Computed values

Formula; Space group; experimental value; Functional; Remark; Result
cubic Y2CoAg; Fm-3m; -; DFT-PBE; -; "site magnetic moment (max.) 0.78 μ_B; saturation magnetization 0.05 T; magnitude of the spin polarisation of the Fermi-level density of states 2 %; energy of the lowest non-ferromagnetic order relative to the ferromagnetic state 25.8 meV per magnetic atom"
cadmium ferrite (CdFe2O4); -; -; DFT-PBE; -; "site magnetic moment (max.) 3.62 μ_B; saturation magnetization 0.00 T; energy of the lowest non-ferromagnetic order relative to the ferromagnetic state -169 meV per magnetic atom"
orthorhombic Cs2V2HF5; Amm2; -; r²SCAN+U; -; "site magnetic moment (max.) 1.98 μ_B; saturation magnetization 0.00 T; energy of the lowest non-ferromagnetic order relative to the ferromagnetic state -156.1 meV per magnetic atom"
tetragonal MnRuP; P4/nmm; -; DFT-r2SCAN; -; "site magnetic moment (max.) 3.80 μ_B; saturation magnetization 0.00 T; magnitude of the spin polarisation of the Fermi-level density of states 0.0 %; energy of the lowest non-ferromagnetic order relative to the ferromagnetic state -126 meV per magnetic atom"
rhombohedral FeCrVO7; R3; -; r²SCAN+U; -; "site magnetic moment (max.) 3.94 μ_B; saturation magnetization 0.00 T; energy of the lowest non-ferromagnetic order relative to the ferromagnetic state -7 meV per magnetic atom"
gamma-manganese selenide; -; -; r²SCAN+rVV10; -; "site magnetic moment (max.) 4.24 μ_B; saturation magnetization 0.00 T; energy of the lowest non-ferromagnetic order relative to the ferromagnetic state -134.2 meV per magnetic atom"
monoclinic NiSbO3F; Cc; -; r²SCAN+U; -; "site magnetic moment (max.) 1.69 μ_B; saturation magnetization 0.00 T; energy of the lowest non-ferromagnetic order relative to the ferromagnetic state -13 meV per magnetic atom"
rhombohedral MnTcO3; R32; -; DFT-HSE06; -; "site magnetic moment (max.) 4.13 μ_B; saturation magnetization 0.00 T"
rhombohedral VW3C4; R3m; -; DFT-r2SCAN; -; "site magnetic moment (max.) 0.62 μ_B; saturation magnetization 0.11 T; magnitude of the spin polarisation of the Fermi-level density of states 63 %; energy of the lowest non-ferromagnetic order relative to the ferromagnetic state 4 meV per magnetic atom"
tetragonal Co3Pt4Cu; I4/mmm; -; DFT-r2SCAN; the magnetic order is undecided; "site magnetic moment (max.) 2.32 μ_B; saturation magnetization 0.86 T; magnitude of the spin polarisation of the Fermi-level density of states 49 %; energy of the lowest non-ferromagnetic order relative to the ferromagnetic state 1 meV per magnetic atom"
monoclinic CuCr2O4(SO4)2; P21/c; -; DFT-r2SCAN; the magnetic order is undecided; "site magnetic moment (max.) 2.08 μ_B; saturation magnetization 0.06 T; energy of the lowest non-ferromagnetic order relative to the ferromagnetic state -52 meV per magnetic atom"
tetragonal CaVO3; P4mm; -; r²SCAN+U; -; "site magnetic moment (max.) 0.70 μ_B; saturation magnetization 0.00 T; energy of the lowest non-ferromagnetic order relative to the ferromagnetic state -54.1 meV per magnetic atom"
β-YF3-type gadolinium fluoride; -; saturation moment per atom = 1.75 μB (powder, 2 K, VSM magnetometry); DFT-r2SCAN; the magnetic order is undecided; "site magnetic moment (max.) 6.89 μ_B; saturation magnetization 1.62 T; energy of the lowest non-ferromagnetic order relative to the ferromagnetic state 0.0 meV per magnetic atom"
layered Li2MnO3; -; ordered moment = 2.345 μB (for Mn, 6 K, neutron powder diffraction); DFT-r2SCAN; -; "site magnetic moment (max.) 2.48 μ_B; saturation magnetization 0.00 T; energy of the lowest non-ferromagnetic order relative to the ferromagnetic state -1 meV per magnetic atom"
tetragonal KFeHgAs; P4/nmm; -; DFT-r2SCAN; -; "site magnetic moment (max.) 3.02 μ_B; saturation magnetization 0.00 T; magnitude of the spin polarisation of the Fermi-level density of states 0.0 %; energy of the lowest non-ferromagnetic order relative to the ferromagnetic state -279 meV per magnetic atom"
Fe2CrO3F3; P-1; -; BEEF-vdW; -; "site magnetic moment (max.) 3.75 μ_B; saturation magnetization 0.00 T; energy of the lowest non-ferromagnetic order relative to the ferromagnetic state -254 meV per magnetic atom"
monoclinic Pb2ScOsO6; C2/m; -; DFT-r2SCAN; -; "site magnetic moment (max.) 1.29 μ_B; saturation magnetization 0.00 T; energy of the lowest non-ferromagnetic order relative to the ferromagnetic state -88 meV per magnetic atom"
Rh2HfGa; Fm-3m; -; DFT-r2SCAN; -; "site magnetic moment (max.) 0.19 μ_B; saturation magnetization 0.08 T; magnitude of the spin polarisation of the Fermi-level density of states 19 %; energy of the lowest non-ferromagnetic order relative to the ferromagnetic state 2.6 meV per magnetic atom"
hexagonal SrLaNi4Pt6; P6/mmm; -; DFT-r2SCAN; -; "site magnetic moment (max.) 0.51 μ_B; saturation magnetization 0.01 T; magnitude of the spin polarisation of the Fermi-level density of states 0.0 %"
Tl2CuMnCl6; Cmmm; -; r²SCAN+U+rVV10; -; "site magnetic moment (max.) 4.30 μ_B; saturation magnetization 0.20 T; magnitude of the spin polarisation of the Fermi-level density of states 100 %; energy of the lowest non-ferromagnetic order relative to the ferromagnetic state 66 meV per magnetic atom"
tetragonal CsTi2F7; P4/mmm; -; r²SCAN+U; -; "site magnetic moment (max.) 0.69 μ_B; saturation magnetization 0.00 T; energy of the lowest non-ferromagnetic order relative to the ferromagnetic state -23 meV per magnetic atom"
orthorhombic Rb3Mn2As2Cl; Cmcm; -; r²SCAN+rVV10; -; "site magnetic moment (max.) 4.09 μ_B; saturation magnetization 0.00 T; energy of the lowest non-ferromagnetic order relative to the ferromagnetic state -344.6 meV per magnetic atom"
orthorhombic TlFeO2; Ima2; -; DFT-r2SCAN; -; "site magnetic moment (max.) 3.51 μ_B; saturation magnetization 0.00 T; energy of the lowest non-ferromagnetic order relative to the ferromagnetic state -435 meV per magnetic atom"
hexagonal PrCrGe3; P63/mmc; -; DFT-PBE; 4f moments left out; "site magnetic moment (max.) 1.55 μ_B; saturation magnetization 0.17 T; magnitude of the spin polarisation of the Fermi-level density of states 45 %; energy of the lowest non-ferromagnetic order relative to the ferromagnetic state 14 meV per magnetic atom"
rhombohedral LiMn2Ir4Ga; R-3m; -; DFT-r2SCAN; -; "site magnetic moment (max.) 3.41 μ_B; saturation magnetization 0.00 T; magnitude of the spin polarisation of the Fermi-level density of states 0.0 %; energy of the lowest non-ferromagnetic order relative to the ferromagnetic state -132 meV per magnetic atom"
rhombohedral CuNiF6; R-3; -; DFT-r2SCAN; the magnetic order is undecided; "site magnetic moment (max.) 1.04 μ_B; saturation magnetization 0.13 T"
cubic Mn6ZnInC2; Fm-3m; -; DFT-r2SCAN; -; "site magnetic moment (max.) 3.07 μ_B; saturation magnetization 0.00 T; magnitude of the spin polarisation of the Fermi-level density of states 0.0 %; energy of the lowest non-ferromagnetic order relative to the ferromagnetic state -22 meV per magnetic atom"
orthorhombic Mo2SiO4; Fddd; -; r²SCAN+U; -; "site magnetic moment (max.) 2.10 μ_B; saturation magnetization 0.00 T"
hexagonal TaFeB; P-62m; -; DFT-r2SCAN; -; "site magnetic moment (max.) 1.56 μ_B; saturation magnetization 0.00 T; magnitude of the spin polarisation of the Fermi-level density of states 0.0 %; energy of the lowest non-ferromagnetic order relative to the ferromagnetic state -108 meV per magnetic atom"
hexagonal Ti2Fe3Al2; P6/mmm; -; DFT-PBE; -; "site magnetic moment (max.) 1.49 μ_B; saturation magnetization 0.23 T; magnitude of the spin polarisation of the Fermi-level density of states 18 %"
tetragonal Fe3P (triiron phosphide); I-4; ordered moment = 1.84 μB (Fe3P type, for Fe, Fe(II) site, neutron diffraction), saturation magnetisation = 1.19 T (tetragonal, 293 K); DFT-r2SCAN; -; "site magnetic moment (max.) 2.66 μ_B; saturation magnetization 1.79 T; magnitude of the spin polarisation of the Fermi-level density of states 36 %; energy of the lowest non-ferromagnetic order relative to the ferromagnetic state 49 meV per magnetic atom"
triclinic NaCr5Se8; P-1; -; DFT-r2SCAN; -; "site magnetic moment (max.) 3.20 μ_B; saturation magnetization 0.60 T; magnitude of the spin polarisation of the Fermi-level density of states 100 %; energy of the lowest non-ferromagnetic order relative to the ferromagnetic state 13 meV per magnetic atom"